According to r2SCAN, ZnMg2N2 [C2/m] has a highest mode slope of 5.9 cm-1/GPa, a highest mode Gruneisen parameter of 0.80, a least Gruneisen parameter of modes from 50 cm-1 of -0.1 and a bulk modulus of 93 GPa.

At the r2SCAN level, wurtz-stannite HgCu2SiSe4 shows a highest mode slope of 6.8 cm-1/GPa, a highest mode Gruneisen parameter of 1.08, a least Gruneisen parameter of modes from 50 cm-1 of 0.0 and a bulk modulus of 65 GPa.

When B (Pnnm) is measured, the bulk modulus is 237 GPa (γ-B28). According to r2SCAN, B [Pnnm] has a highest mode slope of 5.3 cm-1/GPa, a highest mode Gruneisen parameter of 1.00, a least Gruneisen parameter of modes from 50 cm-1 of 0.07 and a bulk modulus of 225 GPa.

According to r2SCAN, ScY5N6 [C2/m] has a highest mode slope of 3.8 cm-1/GPa, a highest mode Gruneisen parameter of 1.14, a least Gruneisen parameter of modes from 50 cm-1 of 0.98 and a bulk modulus of 174 GPa.

According to r2SCAN, L12 Ir3V has a highest mode slope of 1.3 cm-1/GPa, a highest mode Gruneisen parameter of 2.43, a least Gruneisen parameter of modes from 50 cm-1 of 2.43 and a bulk modulus of 348 GPa.

According to r2SCAN, Rh3YSi2 [P6/mmm] has a highest mode slope of 4.1 cm-1/GPa, a highest mode Gruneisen parameter of 1.82, a least Gruneisen parameter of modes from 50 cm-1 of 0.0 and a bulk modulus of 189 GPa.

At the r2SCAN level, CaRh2Sn [Fm-3m] shows a highest mode slope of 3.0 cm-1/GPa, a highest mode Gruneisen parameter of 1.50, a least Gruneisen parameter of modes from 50 cm-1 of 1.5 and a bulk modulus of 130 GPa.

At the r2SCAN+rVV10 level, BaAl2S4 [Cccm] shows a highest mode slope of 6.6 cm-1/GPa, a highest mode Gruneisen parameter of 0.48, a least Gruneisen parameter of modes from 50 cm-1 of 0.12 and a bulk modulus of 38 GPa.

Experimentally, VSi2 (P6422) has a bulk modulus of 167.2 GPa (single crystal, Hill average of measured single-crystal elastic constants). According to r2SCAN, hexagonal VSi2 has a highest mode slope of 3.3 cm-1/GPa, a highest mode Gruneisen parameter of 1.43, a least Gruneisen parameter of modes from 50 cm-1 of -0.2 and a bulk modulus of 187 GPa.

At the r2SCAN level, Ru6Ca4O19 [I23] shows a highest mode slope of 5.0 cm-1/GPa, a highest mode Gruneisen parameter of 0.73, a least Gruneisen parameter of modes from 50 cm-1 of -4.4 and a bulk modulus of 105 GPa.

At the r2SCAN level, RhTaP [Pnma] (remark: In frozen waves, with the same functional and other k-points, the mode nearest to the one at 48 cm⁻¹ lies at 58, so that frequency is doubtful) shows a highest mode slope of 2.9 cm-1/GPa, a highest mode Gruneisen parameter of 1.83, a least Gruneisen parameter of modes from 50 cm-1 of 1.79 and a bulk modulus of 257 GPa.

At the r2SCAN level, Hf2Ge [I4/mcm] shows a highest mode slope of 3.2 cm-1/GPa, a highest mode Gruneisen parameter of 1.83, a least Gruneisen parameter of modes from 50 cm-1 of 1.2 and a bulk modulus of 141 GPa.